At the r²SCAN+D3(BJ)-ATM+SOC level, MgYSc₂Zn₄ (space group #166) shows a density of states within about 0.4 eV of the Fermi level of 0.598 states/eV per atom. At the HSE level, the (10-10) surface of AuZn5 (space group P-62m) (12.4 Å film) shows a density of states within about 0.2 eV of the Fermi level of 0.190 states/eV per atom. At the r²SCAN+SOC level, the V_Y[0] defect (14-fold site) in Y₄AuAl₃ (space group #123) (32-atom cell) shows a density of states within about 0.4 eV of the Fermi level of 0.501 states/eV per atom. At the GGA-PBEsol level, a (110)-oriented LaYPdCu surface (space group #216) (10.0 Å film) (remark: doubtful) shows a density of states within about 0.2 eV of the Fermi level of 0.775 states/eV per atom. At the r²SCAN level, the Ga_Al defect in MgY₂Al (space group #123) (1 in 8) shows a density of states within about 0.4 eV of the Fermi level of 0.657 states/eV per atom. At the optB86b-vdW level, a (110)-oriented IrNiGe₂ surface (space group #26) (9.1 Å film) shows a density of states within about 0.2 eV of the Fermi level of 0.486 states/eV per atom. According to HSE, H substituting for O (site 2 of 4) in Ba4Ti3O10 (space group Fmm2) (1 in 20) (remark: doubtful: it includes the strain energy of another functional's geometry) has a substitution energy of 4.50 eV. At the LDA level, a (001)-cut slab of WAl (about 11 Å thick, with Ni for the outermost Al) (remark: doubtful) shows a density of states within about 0.2 eV of the Fermi level of 0.747 states/eV per atom. According to HSE, a (010)-oriented orthorhombic-I ZrO₂ surface (15.1 Å film) has an electron affinity of 3.02 eV. As measured, ZrO2 (phase not stated) has an electron affinity of 2.5 eV. At the HSEsol level, a 2D slab of InTe (space group #166) (1 layer) shows a calculated smallest direct gap of 2.083 eV and a hole mass (harmonic mean over directions) of 3.270 m_e. When InTe (P63/mmc) is measured, the band gap is 2.1 eV (film, 1 layer, scanning tunnelling spectroscopy). At the TM level, the (0001) surface of TaRh3 (space group P63/mmc) (8.8 Å film) shows a work function of 5.02 eV. According to r²SCAN, the Mg_Nb defect (11-fold site) in Nb₅Si₃ (space group #69) (1 in 20) (remark: doubtful) has a substitution energy of 1.72 eV. At the r²SCAN level, a (112̄0)-oriented In₃Al₂PSb₄ surface (space group #160) (4.4 Å film) shows an ionization potential of 5.30 eV. At the HSEsol level, a (110)-oriented HfTiGe₄ surface (space group #12) (5.9 Å film) shows a calculated band gap of 0.00 eV. At the rev-vdW-DF2 level, a neutral Zr vacancy (site 2 of 3) in Zr3Ta2AlC2 (space group P3m1) (32-atom cell) shows a density of states within about 0.4 eV of the Fermi level of 0.709 states/eV per atom. At the GGA-PBEsol level, Sn₃Si₆C (space group #44) shows a transverse speed of sound in a polycrystal of 3.223 km/s and an elastic Debye temperature of 384.0 K. At the HSE level, the (100) surface of GaB2As2Sb (space group Imm2) (7.1 Å film) shows a calculated smallest direct gap of 0.788 eV. According to PET-OMat-S (machine-learned potential), TiPd₂Sn (space group #139) has a volume of 16.9 Å³ per atom. At the r²SCAN level, a (110)-oriented half-Heusler MgPdSb surface (space group #216) (6.6 Å film) shows a work function of 4.37 eV. According to WC, La₂Ni₃Au₄ (space group #69) (remark: doubtful: it includes the strain energy of another functional's geometry) has an energy of formation of -0.47 eV per atom. At the WC level, the W_Cd defect in CdIn₂O₄ (space group #141) (1 in 4) (remark: doubtful: the moment doesn't fit the electron count, so bands are partly filled on this k-mesh) shows a net spin moment of the cell of 1.889 μB and a largest spin moment on one atom of 0.727 μB. According to GGA-PBEsol, Sc₂Co₁₂P₇ (space group #174) has a largest spin moment on one atom of 0.674 μB. According to r²SCAN+SOC, HfZrMoIr (space group #216) has a density of states within about 0.4 eV of the Fermi level of 0.783 states/eV per atom. At the r²SCAN level, a (112̄0)-oriented mitrofanovite Pt₃Te₄ surface (4.0 Å film) shows a density of states within about 0.2 eV of the Fermi level of 0.647 states/eV per atom. At the r²SCAN+rVV10 level, ScZn₂ (space group #191) shows a density of states within about 0.2 eV of the Fermi level of 0.595 states/eV per atom and a mean Fermi velocity of 5.324 10⁵ m/s. At the GAM level, the O_S defect (3-fold site) in SnGe₄S₂Te₃ (space group #8) (1 in 6) (remark: doubtful: the cells may differ in a second way, such as a distortion that only some of them made, so their differences needn't come from the stated change) shows a calculated widest gap near the Fermi level of 0.856 eV and a calculated gap between filled and empty levels of 0.856 eV. According to r²SCAN, a (100)-oriented D022 VAl₃ surface (space group #139) (5.6 Å film) (remark: doubtful: it includes the strain energy of another functional's geometry) has a surface energy of 2.04 J/m². According to LDA, Ti₂Nb₃N₅ (space group #139) has a density of states within about 0.2 eV of the Fermi level of 0.434 states/eV per atom. According to r²SCAN, a neutral H interstitial in Rb2CoNi2S4 (space group Fmmm) (36-atom cell, from the pure elements) has a defect formation energy of 0.32 eV. According to rev-vdW-DF2, a (111)-cut slab of Nb (about 11 Å thick, with Ti for the outermost Nb) has a work function of 3.94 eV. At the r²SCAN-L level, the F_O defect (2-fold site) in BaO₈Cl₂ (space group #70) (1 in 32) shows a calculated widest gap near the Fermi level of 4.433 eV and a calculated gap between filled and empty levels of 1.114 eV. According to GGA-PBEsol, the Geᵢ[0] defect in Zr₅TaGe₄ (space group #83) (30-atom cell, from the pure elements) has a defect formation energy of 0.23 eV.